Simulation summary

Crystal  Space group  Case  Functional  Result  experimental value
ordered Ga0.5Al0.5S  #15  -  r2SCAN+rVV10  energy of formation -0.8 eV/atom  -
HfNiPb  F-43m  -  r2SCAN  bulk modulus 128 GPa  -
Ti5O4  #87  -  r2SCAN  density 5.40 g/cm³; energy above competing phases 139 meV/atom; cohesive energy 6.26 eV/atom; states at Fermi level 0.49 per eV per atom  -
Si41C39  Cm  -  r2SCAN  electronic permittivity by r2SCAN 6.84  -
NiAu2In6  P-3m1  -  r2SCAN  energy of formation -0.3 eV/atom  -
FePt2Hg  #123  -  r2SCAN  energy of formation -0.2 eV/atom  -
KLiO  Pnma  -  HSE06  volume 15 Å³/atom  -
Mg10ZnO10(OH)F  R-3m  (0001) surface, against: CdTe  r2SCAN+rVV10  semilocal ionisation energy 7.60 eV; semilocal electron affinity 3.76 eV  -
hafnium dinitride  #205  -  r2SCAN  bulk modulus 249 GPa  -
Mn2Co3Ni  Cmmm  (010) surface  r2SCAN  surface energy 2.2 J/m2  -
ordered ScTe0.5S0.5  #160  -  RPA on RPBE's orbitals, for r2SCAN+rVV10's lowest face  surface energy by the RPA 0.87 J/m²  -
ordered Hf1.5Ti0.5Te  #99  -  r2SCAN+D4  energy of formation -0.6 eV/atom  -
Ga3IO8  #65  -  G0W0@r2SCAN (with r2SCAN's spin-orbit coupling added)  theoretical least direct gap by G0W0 with spin-orbit coupling 2.37 eV; theoretical excess of the least direct gap over the band gap by G0W0 with spin-orbit coupling 0.00 eV  -
Rb12Zn17GeS24  C2  -  HSE06  theoretical band gap 2.6 eV  -
K2Ba2ZrTiTa2O12  R-3m  -  a fit to the RPA's screening (on r2SCAN's bands)  inverse range of the screening 1.40 Å⁻¹  -
SrY5ZnS5  #129  -  r2SCAN  density 4.62 g/cm³; energy above competing phases 42 meV/atom; cohesive energy 5.18 eV/atom; states at Fermi level 0.32 per eV per atom  -
DyHCl  #129  -  r2SCAN  bulk modulus 31 GPa  -
Hf3Ge2N2  P-3m1  -  r2SCAN  density 11.33 g/cm³; energy above competing phases 172 meV/atom; cohesive energy 6.33 eV/atom; states at Fermi level 0.28 per eV per atom  -
RaMg2As2  #164  -  HSE06  theoretical least direct gap 1.79 eV; theoretical band gap with spin-orbit coupling 1.59 eV  -
cubic silicon nitride  -  -  r2SCAN+rVV10  shear modulus 275 GPa; Young's modulus 643 GPa  shear modulus 148 GPa (γ, spinel, nanoindentation), Young's modulus 583.8 GPa (cubic spinel (gamma), ceramic, Brillouin scattering)
CuMg4O5  #12  -  r2SCAN+U  shear modulus 111 GPa; Young's modulus 273 GPa  -
Mn2Co3Al  #65  -  r2SCAN  largest atomic moment 2.95 μB; magnetisation 1.38 T; size of the spin polarisation at Fermi level 67 %; lead of parallel spins over the best other order 50 meV per magnetic atom  -
BiCuSe2  P3m1  -  r2SCAN+rVV10  volume 24 Å³/atom  -
CaHgMo2O8  P-1  -  HSE06  theoretical least direct gap 3.87 eV; theoretical band gap with spin-orbit coupling 3.76 eV  -